Computed values

PbSbF5 (space group Cc) was studied in r2SCAN+rVV10, where its electron effective mass equals 1.29 m_e.
Mo2IrCo5 (space group No. 38) (+0.75% shear strain between [010] and [100]) was studied in DFT-r2SCAN, where its reflectance at 589 nm equals 67.80 %, its refractive index at 589 nm equals 5.644, its extinction coefficient at 589 nm equals 5.096, its refractive index at 193 nm equals 0.958 and its extinction coefficient at 193 nm equals 2.421.
Within rMS-RPBEl, Au6InSn (space group No. 47) (remark: doubtful: it includes the strain energy of another functional's geometry) is found to have an energy relative to the I4/mmm order of 2.007 meV/atom.
UAg2Si2 (space group P4/nmm) was studied in rVV10, where its calculated band gap equals 0.0 eV.
Ti2FeIr2PdZn2 (space group No. 115) was studied in DFT-PBEsol, where its bulk modulus equals 220 GPa.
Within PET-OMat-S (machine-learned potential), Pt4Co2PdNi (space group No. 38) is found to have a shear modulus (Hill average) of 59.76 GPa, a Young's modulus (Hill average) of 163.1 GPa, a Poisson's ratio (Hill average) of 0.365, a longitudinal speed of sound in a polycrystal of 4.221 km/s, a transverse speed of sound in a polycrystal of 1.949 km/s and an elastic Debye temperature of 271.0 K.
Within HSE06+D3(BJ), P (space group R-3m) is found to have a calculated band gap of 3.1 eV. In experiments on P (black phosphorus, Cmce), the band gap is 0.3 eV (bulk).
C7H3F2Bi (space group No. 11) was studied in HSE06+D3(BJ), where its formation energy equals -0.1 eV/atom.
Within DFT-PBEsol, Cd2SSe (space group No. 12) (remark: doubtful: it relaxed to a cell whose proportions differ from the given one's by over 8%) is found to have an energy relative to the I41/amd order of -0.358 meV/atom.
Ta4FeCu3 (space group No. 47) was studied in DFT-PBEsol, where its volume equals 14 Å³/atom.
MgSnBr6 (space group No. 149) was studied in PET-MAD-S 1.6 (machine-learned potential), where its formation energy equals -1.1 eV/atom.
Co (space group No. 166) was studied in PBEsol+SOC, where its magnetic moment equals 1.6 μB/atom. In the lab, Co (P63/mmc) shows a saturation moment per atom of 1.72 μB (single crystal, Magnetization curves down to 2.4 K).
Ir2PtAl3 (space group No. 123) was studied in DFT-r2SCAN, where its density of states within about 0.2 eV of the Fermi level equals 0.196 states/eV per atom, its shear modulus (Hill average) equals 99.95 GPa, its Young's modulus (Hill average) equals 262.3 GPa, its elastic constant C11 equals 418.2 GPa, its elastic constant C12 equals 115.1 GPa and its elastic constant C13 equals 193.8 GPa.
Within SevenNet-l3i5 (machine-learned potential), PbSiO4 (space group No. 216) is found to have a volume of 25 Å³/atom.
Hf2NbGe2 (space group No. 127) was studied in DFT-PBEsol, where its formation energy equals -0.7 eV/atom.
Within DFT-PBEsol, C12H10Cl2CdN2O4 (space group No. 2) (remark: doubtful: it includes the strain energy of another functional's geometry) is found to have a formation energy of -0.4 eV/atom.